Sc2AlN3 in C2/m | DFT-PBE | calculated E_g 0.43 eV
InGaSSe in R3m, isolated sheet, 1-layer | optB86b-vdW | calculated E_g 1.86 eV
GeSi5 in Imm2 | DFT-PBEsol | calculated E_g 0.44 eV
hafnium oxide, (100)-oriented slab, ca. 10 Å thick, outermost oxygen exchanged for selenium | LAK | calculated E_g 1.30 eV
tin disulfide in Fdd2 | DFT-r2SCAN | calculated E_g 2.36 eV [experiment: SnS2 (P-3m1): band gap 2.1 eV (n-type)]
calcium nitride hydride in P-3m1 | DFT-PBE | calculated E_g 1.70 eV
B20 PtAl, (001) facet, 12.2 Å thick film | DFT-r2SCAN | calculated E_g 0.00 eV [experiment: bulk PtAl (P213): band gap 0 eV (a metal, no gap)]
WCrGe2Si2 in Amm2, (010) facet, 9.1 Å thick film | vdW-DF-C09 (remark: doubtful) | calculated E_g 0.00 eV
BaScO2I in Cmcm, (100) facet, 9.1 Å thick film | revPBE (remark: doubtful: the gap is so narrow that the bands may be crossed or inverted) | calculated E_g 0.14 eV
ordered AlAs0.5Sb0.5 in R3m | DFT-HSE06 | calculated E_g 1.20 eV
aluminum antimonide in F-43m | DFT-r2SCAN | calculated E_g 1.51 eV [experiment: band gap 1.6 eV (zincblende, 0 K)]
HfSnO4 in Cmmm | HSE06@PBE | calculated E_g 4.37 eV
WZ gallium arsenide, (11-20) facet, 8.0 Å thick film | DFT-PBEsol | calculated E_g 1.37 eV [experiment: bulk GaAs (phase not stated): band gap 1.43 eV (E0 gap)]
CsCl-type AlFe, (110) facet, 6.0 Å thick film | DFT (LDA) | calculated E_g 0.00 eV [experiment: bulk AlFe (Pm-3m): band gap 0 eV (metallic, no gap)]
chalcopyrite zinc tin antimonide, (110) facet, 8.9 Å thick film | HSEsol | calculated E_g 0.55 eV [experiment: bulk ZnSnSb2 (I-42d): band gap 0.4 eV]
α-quartz silica, (0001) facet, 10.9 Å thick film | rSCAN | calculated E_g 4.30 eV [experiment: bulk SiO2 (quartz, P3121): band gap 9.0 eV (approximate)]
Sn3Si5 in P-43m | DFT-HSE06 | calculated E_g 1.01 eV
CoFe2O4 in Fd-3m | LDA (VWN) | calculated E_g 0.00 eV
M'-type yttrium tantalate, (010) facet, 5.5 Å thick film | HSE06@PBE | calculated E_g 6.57 eV [experiment: YTaO4 (P2/c): optical gap 5.1 eV (at an unstated temperature, from absorption and luminescence, on a powder)]
CsRbSnI2Br4 in I-4m2 | DFT-HSE06 | calculated E_g 1.57 eV
Cu2GaAlO4 in P-3m1, (11-20) facet, 7.3 Å thick film | DFT-HSE06 | calculated E_g 2.37 eV [experiment: bulk CuAl0.5Ga0.5O2 (alloy, R-3m): band gap 2.84 eV (optical absorption)]
YTaSe5S in Pm | PBE+D3(BJ) | calculated E_g 0.00 eV
MnNbP2 in P-3m1 | DFT-PBEsol | calculated E_g 0.00 eV
zinc-blende Si0.5Ge0.5 | PBE0@PBE | calculated E_g 1.71 eV [experiment: Si0.5Ge0.5 (alloy, amorphous): optical gap 1.45 eV (film, hydrogenated a-Si,Ge:H, about 50 at.% Ge, glow discharge, Tauc plot)]